Calculated properties

Within GGA-PBEsol, zirconium(IV) oxide (ZrO2) [P4_2/nmc, tetragonal] (remark: doubtful: two programs disagree under PBEsol) is found to have a V/N of 11.1 Å³ per atom. As measured, it has a volume of 11.13 Å³/atom (diffraction).

Ca6Cu2PdAu3 [Cmmm, orthorhombic] was studied in HSEsol, where its V/N equals 22.7 Å³ per atom.

Within GGA-PBEsol, ZnCd7S8 [Cm] is found to have a V/N of 24.1 Å³ per atom.

Within MACE-MPA-0+D3(BJ) (machine-learned potential), LiH3S2 [C2/m] (remark: doubtful: it relaxed to a cell whose proportions differ from the given one's by over 8%) is found to have a V/N of 15.6 Å³ per atom.

BeHg3TeS3 [R3m, rhombohedral] was studied in GGA-PBEsol, where its V/N equals 24.1 Å³ per atom.

LaNiCuSi2 [I-4m2, tetragonal] was studied in r²SCAN+SOC, where its V/N equals 16.6 Å³ per atom.

Within GGA-PBEsol, Ti12C3ON2 [Cmm2, orthorhombic] is found to have a V/N of 12.4 Å³ per atom.

NbRh2Al3 [P4/mmm] was studied in r²SCAN, where its V/N equals 14.4 Å³ per atom.

ZrPtAl [P-62m] was studied in GGA-PBEsol, where its V/N equals 17.4 Å³ per atom.

Within r²SCAN, VNi2Ga [Fm-3m] is found to have a V/N of 11.8 Å³ per atom. Experimentally, it has a volume of 12.23 Å³/atom (diffraction).

Sc2AgCd [Pmma] was studied in r²SCAN, where its V/N equals 20.9 Å³ per atom.

Cs4IrS2O2 [P-1, triclinic] was studied in GGA-PBEsol, where its V/N equals 28.9 Å³ per atom.

Within Stillinger-Weber (force field), ordered Cd0.75Hg0.25Se [Amm2, orthorhombic] is found to have a V/N of 27.8 Å³ per atom.

Within r²SCAN, Ca3MgLa2Pt4 [C222] is found to have a V/N of 24.4 Å³ per atom.

Within rVV10, Cr2Se2ClI [Pmm2, orthorhombic] is found to have a V/N of 24.7 Å³ per atom.

Pt2GaSi [P21/m] was studied in PET-MAD-S 1.6 (machine-learned potential), where its V/N equals 15.6 Å³ per atom.